{"compound": "Au2AgZn", "space_group": "P4/mmm", "method": "PET-MAD-S 1.6 (machine-learned potential)", "lowest zone-center optical phonon frequency (negative if imaginary) [cm⁻¹]": 56.08}
{"compound": "KRb3Cl4F4", "space_group": "Amm2", "system": "+5.4% shear strain between [001] and [100]", "method": "DFT-HSE06", "lowest zone-center optical phonon frequency (negative if imaginary) [cm⁻¹]": 48.93}
{"compound": "Ca₂STe", "space_group": "R3m", "method": "DFT-PBEsol", "lowest zone-center optical phonon frequency (negative if imaginary) [cm⁻¹]": 112.3, "average lattice thermal conductivity at 300 K [W/(m K)]": 3.489, "κ_lat ⊥ c at 300 K [W/(m K)]": 3.755, "c-axis component of the lattice thermal conductivity tensor at 300 K [W/(m K)]": 2.958, "average lattice thermal conductivity of the isotopically pure crystal at 300 K [W/(m K)]": 3.563}
{"compound": "ZnMoO4", "space_group": "I41/a", "system": "at 12 GPa", "method": "DFT-r2SCAN", "lowest zone-center optical phonon frequency (negative if imaginary) [cm⁻¹]": -26.28}
{"compound": "YAu₂Si₂", "space_group": "I4/mmm", "method": "DFT-HSE06", "lowest zone-center optical phonon frequency (negative if imaginary) [cm⁻¹]": 50.05}
{"compound": "ScAsSe", "space_group": "I4/mmm", "method": "DFT-r2SCAN", "lowest zone-center optical phonon frequency (negative if imaginary) [cm⁻¹]": -205.8}
{"compound": "ZrS₃", "space_group": "P2₁/m", "system": "uniaxial [100] strain of +2%, laterally clamped", "method": "DFT (LDA)", "lowest zone-center optical phonon frequency (negative if imaginary) [cm⁻¹]": 78.06}
{"compound": "ottemannite Sn₂S₃", "space_group": "Pnma", "method": "rVV10", "lowest zone-center optical phonon frequency (negative if imaginary) [cm⁻¹]": 29.92}
{"compound": "Mg2Nb2Ti", "space_group": "I4/mmm", "method": "MACE-MPA-0 (machine-learned potential)", "lowest zone-center optical phonon frequency (negative if imaginary) [cm⁻¹]": 65.80}
{"compound": "CdP₂", "space_group": "Pna2₁", "system": "uniaxial [010] strain of -1.5%, laterally clamped", "measured": "unstrained CdP2 (P43212): refractive index = 3.422 (single crystal, at 632.8 nm, in the basal plane, 293 K); unstrained CdP2 (tetragonal): electronic permittivity = 7.7 (single crystal, along c, 300 K, infrared reflectivity oscillator fit)", "method": "DFT-PBEsol", "lowest zone-center optical phonon frequency (negative if imaginary) [cm⁻¹]": 56.15, "orientationally averaged electronic relative permittivity ε_r,∞": 10.05, "polarization-averaged long-wavelength refractive index": 3.171}
{"compound": "Cs₂InSb", "space_group": "Amm2", "method": "PET-MAD-S 1.6 (machine-learned potential)", "lowest zone-center optical phonon frequency (negative if imaginary) [cm⁻¹]": 40.17}
{"compound": "Cd₃Se₂Te", "space_group": "P3m1", "system": "(0001) plane strained biaxially by +1.5%", "method": "DFT-r2SCAN", "lowest zone-center optical phonon frequency (negative if imaginary) [cm⁻¹]": 19.96}
{"compound": "MgSn₄Se₅", "space_group": "C2/m", "method": "DFT-r2SCAN", "lowest zone-center optical phonon frequency (negative if imaginary) [cm⁻¹]": 15.92}
{"compound": "CaCu2GaGe", "space_group": "I4mm", "method": "PET-OMat-S (machine-learned potential)", "lowest zone-center optical phonon frequency (negative if imaginary) [cm⁻¹]": 51.76}
{"compound": "L12 Ni₃Pd", "method": "DFT-PBEsol", "lowest zone-center optical phonon frequency (negative if imaginary) [cm⁻¹]": 171.6}
{"compound": "CaAl₂S₄", "space_group": "R3̄m", "system": "applied [11̄00]–[0001] shear of +4.5%", "method": "HSE06+D3", "lowest zone-center optical phonon frequency (negative if imaginary) [cm⁻¹]": 51.08}